Calculated properties

| compound | symmetry | case | measured | functional | remark | result |
|---|---|---|---|---|---|---|
| orthorhombic molybdenum phosphide (MoP) | Cmcm | on the lattice of CrP | - | DFT-HSE06 | - | D(E) averaged from about 0.2 eV below to about 0.2 eV above EF 0.354 states/eV per atom; average Fermi velocity 7.349 10⁵ m/s |
| trigonal WReS3Te | P3m1 | - | - | rVV10 | - | C33 56.40 GPa; C44 11.06 GPa; Poisson's ratio (Voigt–Reuss–Hill average) 0.257 |
| orthorhombic OsNO2F6 | Cmmm | at 6 GPa | - | HSE06+D3(BJ) | without LO-TO splitting | highest phonon wavenumber at q = 0 (without LO–TO splitting) 2544 cm-1 |
| BaMgPd2Zn2 | P-3m1 | +0.5% biaxial strain in the (11-20) plane | - | DFT-r2SCAN | - | out-of-plane strain normal to (11-20) -0.506 % |
| Rb2ZrCl4Br2 | I4/mmm | - | - | DFT-PBEsol | - | E_form -1.95 eV/atom |
| CaAlGa3O7 | P1 | - | - | B1WC | doubtful: it includes the strain energy of another functional's geometry | E_mix (ref. CaGa4O7 and CaAl4O7, both C2/c) 2.201 meV/atom |
| monoclinic MgPb2I6 | C2/m | +1.5% uniaxial strain along [010] | - | rVV10 | - | frequency of the lowest Γ-point optical mode (negative values denote imaginary frequencies) 13.38 cm-1 |
| trigonal Mg3Zn3S4Se2 | P3m1 | on the lattice of Cd3Zn3S4Se2 | - | DFT-HSE06 | - | theoretical lowest direct band-gap energy E_dir 2.625 eV |
| Cs2H2FCl3 | Fmm2 | - | - | DFT-r2SCAN | - | frequency of the lowest Γ-point optical mode (negative values denote imaginary frequencies) 19.35 cm-1; mean clamped-ion dielectric constant 2.298; mean long-wavelength refractive index 1.516 |
| WGe2 | I4/mmm | +1% uniaxial strain along [110], other dimensions held | - | PET-MAD-S 1.6 (machine-learned potential) | without LO-TO splitting | highest phonon wavenumber at q = 0 (without LO–TO splitting) 262 cm-1 |
| hexagonal HfPt2Ga | P63/mmc | -0.75% biaxial strain in the (11-20) plane | - | PET-OMAD-S (machine-learned potential) | - | frequency of the lowest Γ-point optical mode (negative values denote imaginary frequencies) 57.55 cm-1 |
| tetragonal HfRu2B2 | I4/mmm | at 8 GPa | - | DFT-r2SCAN | - | relative change in volume ΔV/V0 -2.876 % |
| monoclinic Cu2PbO2 | C2/c | - | volume = 15.08 Å³/atom (diffraction) | SG4 | - | mean atomic volume 14.5 Å^3/atom |
| tetragonal zinc indium selenide (ZnIn2Se4) | P-42m | +1% biaxial strain in the (001) plane | unstrained ZnIn2Se4 (I-4): volume = 26.60 Å³/atom (diffraction) | HISS | - | mean atomic volume 27.3 Å^3/atom |
| monoclinic Ag2ZnSiO4 | Pc | +3% biaxial strain in the (001) plane | - | DFT-HSE06 | - | largest O–ligand distance in the first coordination shell 1.648 Å; out-of-plane strain normal to (001) -3.421 % |
| tetragonal TiHf2CN2 | I4mm | - | - | DFT (LDA) | - | E_form -1.79 eV/atom |
| orthorhombic Al5Sb3Te3 | Pmm2 | - | - | DFT-r2SCAN | - | E_form -0.39 eV/atom |
| BaSrAg2PAs | Imm2 | - | - | PET-OMat-S (machine-learned potential) | - | GH 29.19 GPa; modulus of elasticity (Hill average) 73.14 GPa; maximum zone-centre vibrational frequency of the computational cell 247.1 cm-1; E_mix (ref. Sr2Ag2PAs and Ba2Ag2PAs, both P-6m2) 8.280 meV/atom; Poisson's ratio (Voigt–Reuss–Hill average) 0.253; longitudinal wave velocity of the polycrystalline aggregate 3.910 km s⁻¹ |
| cubic RhSn2 | Fm-3m | - | - | DFT-HSE06 | - | C44 32.18 GPa; Poisson's ratio (Voigt–Reuss–Hill average) 0.367; longitudinal wave velocity of the polycrystalline aggregate 4.275 km s⁻¹; polycrystalline transverse sound velocity 1.960 km s⁻¹; Debye characteristic temperature from elastic data 238.3 K |
| tetragonal TaNbRu3Co3 | P4mm | - | - | SevenNet-0 (machine-learned potential) | - | E_form -0.15 eV/atom |
| monoclinic Ag2CdGeSeTe3 | Cm | - | - | DFT-PBEsol | - | compression modulus 47 GPa |
| Al3BAs3Sb | P3m1 | - | - | DFT-HSE06 | doubtful: differences from other cells or methods may come from unequal k-meshes, smearings or other settings; without LO-TO splitting | highest phonon wavenumber at q = 0 (without LO–TO splitting) 591 cm-1 |
| In2Al5P3Bi4 | R3m | - | - | SevenNet-0 (machine-learned potential) | without LO-TO splitting | highest phonon wavenumber at q = 0 (without LO–TO splitting) 437 cm-1 |
| tetragonal MoPt2Cu | P4/mmm | - | - | OFR2 | - | mean atomic volume 14.1 Å^3/atom |
| monoclinic CsRbGa2S4 | C2 | - | - | DFT-PBEsol | - | compression modulus 16 GPa |
| tetragonal copper(II) phosphide (Cu3P2) | P-4m2 | - | - | DFT-PBEsol | without LO-TO splitting | highest phonon wavenumber at q = 0 (without LO–TO splitting) 334 cm-1 |
| rhombohedral CdAl4P4Te | R3m | +2% uniaxial strain along [11-20] | - | DFT-PBEsol | - | mean atomic volume 22.8 Å^3/atom |
| orthorhombic AgCOBr | Pmn21 | - | - | r2SCAN+D3(BJ) | without LO-TO splitting | highest phonon wavenumber at q = 0 (without LO–TO splitting) 2156 cm-1 |
| Au3TaTe4 | P-43m | - | - | PET-OMAD-S (machine-learned potential) | - | mean atomic volume 30.5 Å^3/atom |
| hexagonal Mo2CSi | P63/mmc | on the lattice of Ti2CSi | - | revTPSS | - | theoretical Eg 0.00 eV |
| tetragonal Nb2MoRu4Cu | P4/mmm | - | - | DFT (LDA) | - | D(E) averaged from about 0.2 eV below to about 0.2 eV above EF 0.625 states/eV per atom |
| tetragonal Ta2Pt | I4/mcm | - | - | EAM (force field) | - | compression modulus 195 GPa |